SevenNet-0 (machine-learned potential) gives InGa2AlAs4 (space group Pmm2) (+1.6% biaxial strain in the (100) plane) an E_strain of 3.897 meV/atom and an average of the two in-plane principal stresses (tension taken as positive) of 1.535 GPa.

DFT-LDA predicts that Ag2In (space group Pmmn) has a formation energy per atom of -0.04 eV atom⁻¹.

HSE predicts that Be2MgCdSe4 (space group I-4) has a formation energy per atom of -0.98 eV atom⁻¹.

r²SCAN+D3(BJ) predicts that Al2SSe2 (space group C2/m) has a shortest Al–X distance (X any atom) of 2.289 Å.

HSE gives MgRh5 (space group R32) (at 12 GPa) an atomic volume of 13.2 Å^3/atom.

GGA-PBEsol gives Pb3Hg2SSe4 (space group R3m) (on the lattice of Cd3Hg2SSe4) (remark: without LO-TO splitting) a highest phonon wavenumber at q = 0 (without LO–TO splitting) of 240 cm⁻¹.

rVV10 predicts that SnFBr (space group C2/m) (at 8 GPa) has a theoretical band gap Eg of 1.84 eV.

r²SCAN predicts that Cu2GaBiO6 (space group R3) (remark: without LO-TO splitting) has a highest phonon wavenumber at q = 0 (without LO–TO splitting) of 525 cm⁻¹.

CHGNet 0.3.0 (machine-learned potential) predicts that HfNbSi2O7 (space group C2) (remark: doubtful: it relaxed to a cell whose proportions differ from the given one's by over 8%) has an atomic volume of 12.2 Å^3/atom.

PET-OMat-S (machine-learned potential) predicts that Sc2InAl3Sb6 (space group Pm) has a min. optical phonon freq. at Γ (imag. as negative) of 29.78 cm⁻¹.

PET-OMat-S (machine-learned potential) gives Hf3TiCN3 (space group P3m1) a min. optical phonon freq. at Γ (imag. as negative) of 77.22 cm⁻¹.

HSE gives InGaAl2P2Sb2 (space group P2) (+1.2% biaxial strain in the (001) plane) a distance from In to its farthest first-shell neighbor of 2.751 Å and a strain along the (001) plane normal of -1.143 %.

optB88-vdW predicts that VIr2Rh (space group P4/mmm) (+1% biaxial strain in the (110) plane) has a min. optical phonon freq. at Γ (imag. as negative) of 83.62 cm⁻¹.

r²SCAN+SOC predicts that LaMoN3 (space group Pmc21) (-0.8% uniaxial strain along [010]) has an atomic volume of 13.3 Å^3/atom.

MACE-MPA-0 (machine-learned potential) gives SrAgSb (space group P-6m2) a min. optical phonon freq. at Γ (imag. as negative) of 62.16 cm⁻¹.

GGA-PBEsol gives B4 magnesium selenide a static dielectric constant ε0 of 7.3.

HSE predicts that In2B2AsP3 (space group P3m1) has an electronic density of states near the Fermi level (within about 0.2 eV) of 0.220 states/eV per atom.

HSE predicts that Cd2STe (space group P-4m2) (+2.4% uniaxial strain along [100]) has a theoretical band gap Eg of 1.33 eV.

HSE predicts that Hf2Pd3Ag (space group P4mm) (+1% uniaxial strain along [001], other dimensions held) (remark: without LO-TO splitting) has a highest phonon wavenumber at q = 0 (without LO–TO splitting) of 182 cm⁻¹.

GGA-PBEsol predicts that CuSn (space group P2/m) has a theoretical band gap Eg of 0.00 eV.

rev-vdW-DF2 gives Ca2CuIn (space group P4/mmm) an electronic density of states near the Fermi level (within about 0.2 eV) of 0.703 states/eV per atom.

r²SCAN+rVV10 gives Bi4Se4Br3Cl (space group Cm) (remark: doubtful: it includes the strain energy of another functional's geometry) a formation energy per atom of -0.75 eV atom⁻¹.

mTASK predicts that barium metaniobate (space group Pbam) has a conduction-band effective mass of 0.90 mₑ.

PET-OMAD-S (machine-learned potential) gives zircon-type yttrium orthovanadate an elastic modulus C44 of 43.16 GPa, a highest Γ-point phonon frequency of the simulation cell of 888.6 cm⁻¹, a νH of 0.335, a longitudinal wave velocity of the polycrystalline aggregate of 6.813 km s⁻¹, a transverse elastic wave velocity in the polycrystal of 3.395 km s⁻¹ and a θD from elastic constants of 480.6 K. As measured, YVO4 (I41/amd) has a C44 of 48.3 GPa. As measured, YVO4 (I41/amd) has a Poisson's ratio of 0.33 (single crystal, Nd-doped).

r²SCAN gives chalcopyrite silver aluminium sulfide (space group I-42d) (-2% uniaxial strain along [001]) (remark: without LO-TO splitting) a highest phonon wavenumber at q = 0 (without LO–TO splitting) of 446 cm⁻¹.

rev-vdW-DF2 predicts that Ga3NAs2 (space group P3m1) (+1.2% biaxial strain in the (10-10) plane) has an electronic density of states near the Fermi level (within about 0.2 eV) of 0.097 states/eV per atom.

DFT-LDA gives BaAg3Si (space group R3m) an atomic volume of 22.3 Å^3/atom.

r²SCAN predicts that Mg4ZnS3Se2 (space group Cm) (remark: doubtful) has an orientationally averaged effective hole mass (harmonic average) of 0.662 mₑ.

MACE-MPA-0 (machine-learned potential) gives Li2AgBiBr6 (space group R3) (+3% biaxial strain in the (0001) plane) an E_strain of 6.051 meV/atom and an average of the two in-plane principal stresses (tension taken as positive) of 1.085 GPa.

rSCAN gives Cd3STe2 (space group Imm2) (-2% biaxial strain in the (001) plane) a theoretical minimum vertical band gap of 0.883 eV.

PET-OMAD-S (machine-learned potential) gives Al3PAs2 (space group Imm2) a θD from elastic constants of 399.0 K.

r²SCAN predicts that W4C3 (space group I4/mmm) has a unit-cell edge length a of 4.319 Å, a unit-cell edge length c of 8.471 Å, a crystallographic density Dx of 16.21 g/cm3 and an avg. NN distance rNN of 2.136 Å.